| Compound | Space group | System | Theory | Result | observed |
|---|---|---|---|---|---|
| Au2CaNa2 | No. 136 | - | a learned potential, on a structure that the potential relaxed and DFT didn't | mean atomic volume of the structure optimised with a machine-learned potential and not with DFT 24.39 A^3/atom; MLFF formation energy E_form of the MLFF-optimised structure without DFT re-optimisation -0.328 eV atom⁻¹; ML-potential decomposition energy (negative if stable, structure relaxed by the potential and not by DFT) 63 meV per atom | - |
| HgTe5 | No. 154 | - | r²SCAN+rVV10 | V/N 33.3 A^3/atom | - |
| Y2W3O12 | Pba2 | - | Boltzmann equation in r²SCAN | fraction of the phonon thermal conductivity carried by interband tunneling at 300 K (r2SCAN BTE) 53.96 %; lattice thermal conductivity anisotropy ratio κ_max/κ_min at 300 K (BTE, r2SCAN) 1.21; lowest principal lattice thermal conductivity at 300 K from the phonon Boltzmann equation with r2SCAN force constants 0.87 W/m·K; mean relative phonon linewidth at 300 K (r2SCAN) 5.4 %; direction-averaged lattice contribution to the thermal conductivity at 300 K from Boltzmann transport theory at the r2SCAN level 0.97 W/m·K | - |
| NiSmH4 | No. 63 | - | r²SCAN | electrical resistivity of a square nanowire 8 nm wide at 300 K (r2SCAN) 52.8 micro-ohm cm | - |
| HfI | No. 129 | - | r²SCAN+D4 | net magnetization 0.00 μB/atom | - |
| Co4Ca | No. 139 | - | r²SCAN | D_calc 6.16 g/cc; signed distance to the hull of all other phases (positive above) 165 meV per atom; atomization energy per atom 4.01 eV atom⁻¹; electronic DOS g(EF) 0.69 per eV per atom | - |
| Bi2InAuPt3Te | No. 156 | - | r²SCAN | elastic shear modulus 24 GPa; elastic modulus (E) 68 GPa | - |
| GdMnNi4 | F-43m | - | r²SCAN | heat of formation -0.29 eV atom⁻¹ | - |
| filled skutterudite Fe4YP12 | - | - | r²SCAN | net magnetization 0.00 μB/atom | - |
| CdNa4P2 | No. 24 | - | r²SCAN+rVV10 | D_calc 2.99 g/cc; signed distance to the hull of all other phases (positive above) 33 meV per atom; atomization energy per atom 2.27 eV atom⁻¹ | - |
| Hf3Se4 | P63/m | (12-31) surface | r²SCAN | surface energy σ 0.79 J/m2 | - |
| RuBiO4 | No. 14 | - | r²SCAN+U | D_calc 8.17 g/cc; signed distance to the hull of all other phases (positive above) 10 meV per atom | - |
| ScAsSe2S | No. 176 | - | r²SCAN+rVV10 | heat of formation -1.09 eV atom⁻¹ | - |
| germanium(II) telluride | No. 62 | - | r²SCAN+D4 | V/N 28.7 A^3/atom | GeTe (Fm-3m): volume 26.81 Å³/atom (diffraction) |
| (010) Ga2Zn3CuNb2 surface | No. 69 | - | r²SCAN | surface energy σ 1.86 J/m2 | - |
| Ta2AcO6 | No. 123 | - | r²SCAN+rVV10 | current spin polarization P (majority minus minority) 0.00 %; root mean square Fermi velocity 3.92 10⁵ m/s; lowest plasma frequency ωp along any direction 2.75 eV; ρλ 21.6 10⁻¹⁶ Ω m²; ρ × λ (best axis) 19.0 10⁻¹⁶ Ω m²; ρλ figure of merit along the least favorable axis 23.1 10⁻¹⁶ Ω m² | - |